Within r²SCAN, the (110) Fe5Co3PtNi surface (P4mm) (slab thickness = 3.8 Å) is found to have a net magnetic moment of 2.21 μB per atom. the (110) TaMnRuGa surface (F-43m) (slab thickness = 4.3 Å) was studied in LDA, where its net magnetic moment equals 0.53 μB per atom. the (001) FeCo3Ge surface (Cmcm) (slab thickness = 7.9 Å) was studied in HSE06, where its net magnetic moment equals 1.65 μB per atom. Rh2Co3Ni (P3m1) was studied in vdW-DF-cx, where its net magnetic moment equals 1.00 μB per atom. Within TASK, the (010) surface of MnBiS2Cl (Pnma) (7.7 Å film) (remark: not the ground state) is found to have a net magnetic moment of 1.00 μB per atom. CuCoCl3I (P1) was studied in HSE12, where its net magnetic moment equals 0.67 μB per atom. The (010) surface of V2FePt3 (Cmmm) (5.7 Å film) was studied in r2SCAN+rVV10 (remark: not the ground state), where its net magnetic moment equals 1.12 μB per atom. Within HSE12, a two-dimensional structure of orthorhombic CuGeO3 (Pmma) (2-layer slab) (remark: not the ground state) is found to have a net magnetic moment of 0.20 μB per atom. the (0001) MnPt2Al4 surface (R-3m) (slab thickness = 13.5 Å) was studied in PBEsol+SOC, where its net magnetic moment equals 0.31 μB per atom. RhPdNiAl (F-43m) was studied in HSE12s (remark: doubtful: the run may have ended in a false, metastable or unconverged electronic or spin state), where its net magnetic moment equals 0.36 μB per atom. Pt3Ni (I4/mmm) was studied in HSE06 (remark: doubtful: the cells may be in different spin or electronic states, so their differences needn't come from the stated change), where its net magnetic moment equals 0.59 μB per atom. A (110)-cut slab of Cs2CrF6 (thickness ~13 Å, H replacing the outermost F atoms) was studied in HSE06, where its net magnetic moment equals 0.22 μB per atom. Within r²SCAN, the (10-11) surface of CaIr2O6 (P-31m) (6.6 Å film) (remark: doubtful) is found to have a net magnetic moment of 0.00 μB per atom. Experimentally, USeTe (Pnma) has a saturation moment per atom of 0.54 μB (magnetisation). Within PBEsol+SOC, USeTe (Pnma) is found to have a net magnetic moment of 0.54 μB per atom. ZrTiMnRu (F-43m) was studied in r²SCAN (remark: doubtful), where its net magnetic moment equals 0.21 μB per atom. the (11-20) Ru2CoNi surface (P-6m2) (slab thickness = 7.8 Å) was studied in HSE06, where its net magnetic moment equals 1.52 μB per atom.